MgCd2HgSeTe3 in Cm, No. 8
functional: HSE06 hybrid DFT
computed smallest direct gap: 1.222 eV

Ca2SnGeS4 in P2/m, No. 10, on the lattice of Ca2SnGeSe4
functional: B3LYP
computed smallest direct gap: 2.407 eV

gallium(II) sulfide in R-3m, No. 166, -2% uniaxial strain along [11-20]
functional: revPBE0
computed smallest direct gap: 3.569 eV
experimental value: GaS (3-layer polytype, R-3m): band gap 2.55 eV (film, room-temperature photoluminescence)

Mg2NiN2 in C2/m, No. 12, +1.5% biaxial strain in the (001) plane
functional: HSE06 hybrid DFT
remark: doubtful
computed smallest direct gap: 1.103 eV

Li3TaSe2Te2 in Cmm2, +1.5% uniaxial strain along [010], other dimensions held
functional: r2SCAN meta-GGA
computed smallest direct gap: 2.629 eV

InAlN2 in R3m, No. 160, +0.8% biaxial strain in the (10-10) plane
functional: PBEsol+D3
computed smallest direct gap: 0.827 eV
experimental value: Al0.5In0.5N (alloy, wurtzite, P63mc): optical gap 2.56 eV (film, sputtered on sapphire, degenerate n-type 10^20-10^21 cm-3, Burstein-Moss shifted)

ScSnTe3 in P-31m
functional: GW (G0W0@r2SCAN)
computed smallest direct gap: 1.247 eV

LiAgO2 in C2/c, No. 15
functional: GW (G0W0@r2SCAN)
computed smallest direct gap: 2.982 eV

Ga2SeTe2 in Imm2, +1% biaxial strain in the (001) plane
functional: HLE17
computed smallest direct gap: 1.349 eV
experimental value: unstrained Ga2SeTe2 (defect zincblende with ordered vacancy planes, F-43m): band gap 1.22 eV (optical transmission and reflectance)

cesium aluminate in I4_1/amd, No. 141
functional: r2SCAN meta-GGA
computed smallest direct gap: 5.353 eV

AgBiS in Pnma, No. 62
functional: r2SCANh
computed smallest direct gap: 0.591 eV

bismuthinite (bismuth sulfide) in Pnma, No. 62
functional: HSE12
computed smallest direct gap: 2.289 eV
experimental value: Bi2S3 (Pnma): smallest direct gap 1.7 eV (electrodeposited film)

MgCd3O4 in I4/mmm
functional: HSE06 hybrid DFT
computed smallest direct gap: 2.639 eV

magnesium sulfate in Cmcm, No. 63, at 2.5 GPa
functional: MVS
computed smallest direct gap: 7.389 eV

Ti2CN4 in P-3m1, No. 164, on the lattice of Hf2CN4
functional: PBE0
computed smallest direct gap: 3.209 eV

Si3GeSn2 in P3m1, No. 156, -0.75% biaxial strain in the (0001) plane
functional: HSE06 hybrid DFT
computed smallest direct gap: 0.551 eV
energy relative to the unstrained cell: 1.553 meV/atom
mean in-plane stress, positive in tension: -1.284 GPa